compound	symmetry	experiment	method	average volume per atom [Å^3/atom]
BPH₃F₅	P1̄, No. 2	-	r2SCAN+D4	10.8
alpha-TiNI	Pmmn	volume 20.68 Å³/atom (diffraction)	r2SCAN+D4	21.1
Mn₄NaAs₃	P4/mmm, No. 123	-	DFT-PBE	18.0
IrNiSr₃O₆	R3̄c, No. 167	-	DFT-r2SCAN	13.4
Na2OsVO6	P21/c	-	DFT-r2SCAN	10.5
Sn₂Ba₂TeSe₃	Pc, No. 7	-	HSE06+D3	30.7
CrB₂O₃F₂	C2/m, No. 12	-	r2SCAN+rVV10	9.5
Na₂Ni(SeO₄)₂·2H₂O	P1̄, No. 2	-	r2SCAN+U	10.6
InCu₂Ca	R3̄m, No. 166	-	DFT-r2SCAN	21.0
MnNaFr₂O₄	P2₁/m, No. 11	-	r2SCAN+U	20.0
NpRb₂F₈	I4/mmm, No. 139	-	DFT-r2SCAN	21.9
CsLiSnAs2	I-4m2	-	DFT-r2SCAN	28.5